SrGaB$_{2}$O$_{6}$ (R-3), +0.5% biaxial strain in the (0001) plane
functional: r2SCAN+D4
DOS within ~0.2 eV of E$_{F}$: 0.733 states/eV per atom
ΔE vs. the undeformed cell: 0.373 meV atom⁻¹
⟨σ$_{∥}$⟩ (tension positive): 1.015 GPa

HfNi$_{5}$ (Cmmm), on the lattice of HfPd5
functional: HSE06
remark: doubtful; without LO-TO splitting
highest optical phonon frequency at Γ: 238 cm⁻¹

Cs2NaLiZn2Se4 (C222)
functional: LC-ωPBE
calculated energy gap: 7.5 eV

LaTaN$_{2}$O (Ima2)
functional: DSH+SOC
calculated smallest direct gap: 2.391 eV
measured: LaTaN2O (alloy, Imma): band gap 2.0 eV (optical measurement)

Ni3AuSn2 (P-3m1)
functional: HISS
calculated energy gap: 0.0 eV

ordered Al$_{1.5}$Ga$_{0.5}$S$_{3}$ (P1)
functional: PBEsol
static ε$_{r}$: 9

VMo$_{2}$CrO$_{6}$ (R3), at 6 GPa
functional: r²SCAN
calculated energy gap: 0.0 eV

Ca$_{6}$TiO$_{8}$ (Fm-3m)
functional: PBEsol
E$_{form}$: -3.1 eV atom⁻¹

MnCoZn4 (P4/mmm), -2% uniaxial strain along [100]
functional: PBEsol
magnetic moment: 0.5 μ_B/atom

In$_{2}$S (P-3m1)
functional: r2SCAN+D3(BJ)
DOS within ~0.2 eV of E$_{F}$: 0.287 states/eV per atom
average v$_{F}$: 8.270 10⁵ m/s

Al2PAs (P3m1), +2.4% biaxial strain in the (0001) plane
functional: r²SCAN
strain along the (0001) plane normal: -1.017 %

ordered Sr$_{0.25}$Ca$_{0.75}$S (P4/mmm), +1.5% uniaxial strain along [110]
functional: PET-OMat-S (machine-learned potential)
remark: without LO-TO splitting
highest optical phonon frequency at Γ: 282 cm⁻¹

Ti$_{2}$W$_{2}$C$_{3}$ (Imm2)
functional: PBEsol
average volume per atom: 11 Å^3/atom

TiNiGe (P-62m)
functional: LDA (VWN)
DOS within ~0.2 eV of E$_{F}$: 0.683 states/eV per atom

Al$_{6}$N$_{5}$P (P31m)
functional: PBEsol
orientationally averaged refractive index in the long-wavelength limit: 2.369
extraordinary minus ordinary refractive index: 0.087

Fe2NiSi (F-43m)
functional: r²SCAN
magnetic moment: 1.3 μ_B/atom
measured: saturation moment per atom 1.025 μB (inverse Heusler, Hg2CuTi type, SQUID magnetometry)

SrWF$_{6}$ (P312)
functional: PET-OMat-S (machine-learned potential)
elastic constant C$_{44}$: 26.85 GPa
Poisson's ratio ν$_{H}$ in the Hill approximation: 0.324
longitudinal wave speed c$_{L}$ in a polycrystal: 3.042 km s⁻¹
transverse wave speed c$_{T}$ in a polycrystalline solid: 1.552 km s⁻¹
Debye temperature from elastic constants: 196.8 K

LaTaAsO (P4/nmm)
functional: r²SCAN
E$_{form}$: -2.1 eV atom⁻¹

V$_{6}$RhSi (Pm-3)
functional: HSE06
lowest zone-centre optic mode frequency (negative when imaginary): 140.1 cm⁻¹

zinc-blende InSb (F-43m), +1.5% biaxial strain in the (111) plane
functional: PET-OMat-S (machine-learned potential)
average κ$_{L}$ at room temperature: 10.54 W m⁻¹ K⁻¹
lattice contribution to the thermal conductivity normal to the c axis at room temperature: 10.85 W m⁻¹ K⁻¹
c-axis component of the lattice thermal conductivity tensor at room temperature: 9.921 W m⁻¹ K⁻¹
average lattice thermal conductivity of the isotopically pure crystal at room temperature: 10.59 W m⁻¹ K⁻¹
measured: InSb (F-43m): thermal conductivity 18 W/(m K) (1e+17 carriers per cm³, 273 K, n-type); unstrained InSb (F-43m): thermal conductivity 0.17 W/(cm K) (273 K); unstrained InSb (cubic, F-43m): thermal conductivity 0.17 W/(cm K) (300 K)

ordered CuIn$_{0.5}$Ga$_{0.5}$Te$_{2}$ (I-4), at 8 GPa
functional: SevenNet-0+D3(BJ) (machine-learned potential)
average volume per atom: 25 Å^3/atom

calcite-type ZnCO$_{3}$, at 3 GPa
functional: HSE06
calculated energy gap: 5.9 eV

HfTaZn (Fmmm)
functional: r²SCAN
dimensionless electron–phonon coupling λ$_{el}$-ph: 0.611
electronic mean free path at room temperature: 2.896 nm

2H-YCuO$_{2}$, -0.8% uniaxial strain along [0001]
functional: r2SCAN+D3(BJ)-ATM
remark: without LO-TO splitting
highest optical phonon frequency at Γ: 749 cm⁻¹

Mn$_{3}$Ga (Fm-3m)
functional: PBEsol
average volume per atom: 12 Å^3/atom

LaAg$_{3}$Al$_{2}$ (Cmmm)
functional: r²SCAN
room-temperature resistivity: 18 μΩ cm

NbWTiC3 (P3m1)
functional: r2SCAN+rVV10
average volume per atom: 13 Å^3/atom

BaSrAg4Ge2Si2 (Amm2)
functional: r2SCAN+rVV10
average volume per atom: 21 Å^3/atom

BiFeO$_{3}$ (Pm)
functional: BLYP
remark: not the ground state
DOS within ~0.2 eV of E$_{F}$: 0.212 states/eV per atom
spin polarization ratio near the Fermi energy: -26.49 %
largest local magnetic moment (spin contribution): 3.880 μ_B
measured: BiFeO3 (rhombohedrally distorted perovskite, R3c): ordered moment 4.11 μB (single crystal, for Fe)

BaZnBO$_{3}$F (P-6)
functional: MS1
average volume per atom: 14 Å^3/atom
measured: volume 13.59 Å³/atom (diffraction)

KLuIn2Br6 (R3)
functional: r²SCAN
average volume per atom: 37 Å^3/atom

NaLaSeS (C2/m)
functional: PET-OMat-S (machine-learned potential)
average volume per atom: 27 Å^3/atom